Simulation summary

| Compound | Space group | System | expt. | Functional | Remark | Result |
|---|---|---|---|---|---|---|
| InAl3Sb2P2 | P3m1 | - | - | HSE06 | - | elastic stiffness c13 32.02 GPa; elastic stiffness c33 139.4 GPa; elastic stiffness c44 28.62 GPa; Hill-averaged Poisson ratio 0.269; Vickers hardness HV from an empirical formula 5.361 GPa; polycrystalline longitudinal sound velocity 5.299 km s⁻¹ |
| GaAlN2 | P-4m2 | -0.8% biaxial strain in the (001) plane | - | r²SCAN | - | unit-cell parameter a 3.115 Å; unit-cell edge length c 8.932 Å; ρ 4.780 g/cc; mean nearest-neighbor separation 1.908 Å; minimum distance from Ga to its nearest neighbors 1.939 Å; largest Ga–ligand distance in the first coordination shell 1.945 Å |
| Li2HgGeS2Te2 | Fmm2 | - | - | r²SCAN | - | mean atomic volume 26.1 A^3/atom |
| Ru2FePd5 | I4/mmm | - | - | LDA | not the ground state | average DOS within approximately ±0.2 eV of the Fermi level 1.356 states/eV per atom; near-EF spin polarization -8.03 %; maximum atom-resolved spin moment 3.026 Bohr magnetons |
| Mg2Zn2SeTe3 | P-4m2 | - | - | MACE-MPA-0 (machine-learned potential) | - | frequency of the lowest Γ-point optical mode (negative values denote imaginary frequencies) 43.65 cm⁻¹ |
| CsKLi2Sn2S4 | Cm | - | - | N12 | - | reciprocal of the direction-averaged inverse hole effective mass 1.547 m0 |
| SnGeS4 | Pc | - | - | PBEsol | - | static k value 10.1 |
| Mo2TiSe6 | C2/m | on the lattice of Zr2TiSe6 | - | r2SCAN+rVV10 | - | frequency of the lowest Γ-point optical mode (negative values denote imaginary frequencies) -102.8 cm⁻¹ |
| V3Ir5 | Amm2 | - | - | LDA | - | average DOS within approximately ±0.2 eV of the Fermi level 0.808 states/eV per atom |
| WVSiGe | Pmm2 | on the lattice of WTiSiGe | - | r²SCAN | - | average DOS within approximately ±0.2 eV of the Fermi level 0.691 states/eV per atom |
| 10H-ZnS | - | -1.6% biaxial strain in the (0001) plane | unstrained ZnS (10-layer polytype, P63mc): a = 3.824, c = 31.2 Å (diffraction); unstrained ZnS (wurtzite, P63mc): density 4.102 g/cm³ | r²SCAN | - | unit-cell parameter a 3.749 Å; unit-cell edge length c 31.45 Å; ρ 4.227 g/cc; mean nearest-neighbor separation 2.314 Å; minimum distance from S to its nearest neighbors 2.313 Å; largest S–ligand distance in the first coordination shell 2.330 Å |
| Ca2ZrMnO6 | Fm-3m | - | - | DD-PBE0 | not the ground state | maximum atom-resolved spin moment 2.788 Bohr magnetons |
| Hf3In2Al | P4/mmm | - | - | PBEsol | - | frequency of the lowest Γ-point optical mode (negative values denote imaginary frequencies) 63.77 cm⁻¹; ρph(300 K) in the ab plane 13.27 uOhm cm; ρph(300 K) along c 48.37 uOhm cm; electron-phonon coupling constant λ 0.351; 300 K electron mean free path 7.004 nm |
| Mg5SeTe4 | I-4m2 | -3% biaxial strain in the (001) plane, other dimensions held | - | PBEsol+SOC | - | calculated bandgap 2.01 eV |
| Y6InAgZn4 | I4/mmm | - | - | WC | - | average DOS within approximately ±0.4 eV of the Fermi level 0.867 states/eV per atom |
| YPd2Al3 | P6/mmm | - | - | r²SCAN | - | ρ 6.069 g/cc; mean nearest-neighbor separation 2.691 Å; unit-cell parameter a 5.364 Å; unit-cell edge length c 4.201 Å; average distance from the Pd site to its 6 nearest neighbors 2.610 Å |